Computed values

formula	space group	system	theory	volume [Å³ per atom]	measured
Au2Ga2C3	R3m, no. 160	-	DFT (PBEsol)	13.9	-
InTlCl6	R-3, no. 148	-	SOGGA11	30.7	-
AlCrRh4Ga2	P4/mmm, no. 123	at p = 3 GPa	r2SCAN meta-GGA	13.3	-
K3Zn2F7	I4/mmm, no. 139	-	PET-MAD-S 1.6 (machine-learned potential)	14.4	volume = 14.54 Å³/atom (diffraction)
CuSiP2	I-42d, no. 122	-	optB88-vdW	18.6	-
K4NaLiB2P4	Cm	at 3 GPa	DFT-LDA	21.7	-
WTi2Mo2C5	R3m, no. 160	-	PET-OMAD-S (machine-learned potential)	10.1	-
C8H28F6N2O4V2	P-1, no. 2	-	r2SCAN+D3(BJ)	8.5	-
half-Heusler HfPtPb	F-43m	-	PET-OMAD-S (machine-learned potential)	21.8	-
ferroelectric orthorhombic HfO2	-	uniaxial strain ∥ [001]: -0.75%	r2SCAN meta-GGA	11.1	unstrained HfO2 (P21/c): volume = 11.53 Å³/atom (diffraction)
H8Co3P2O12	P2_1/c, no. 14	-	r2SCAN meta-GGA	8.6	-
Sr5LaN4	C2/m, no. 12	+1% isotropic strain within the (100) plane	PET-MAD-S 1.6 (machine-learned potential)	24.1	-
Hf5Fe4Cu	P4/mmm	-	PET-OMat-S (machine-learned potential)	15.7	-
C4Cl4S3	P-1, no. 2	at p = 1 GPa	HSE06+D3	20.3	C4Cl4S3 (P-1) at ambient pressure: volume = 21.18 Å³/atom (180 K, diffraction)
Cd2TeCl2	P-3m1, no. 164	-	r2SCAN+D3(BJ)	26.1	-
BaPb	P-1, no. 2	-	r2SCAN meta-GGA	38.3	-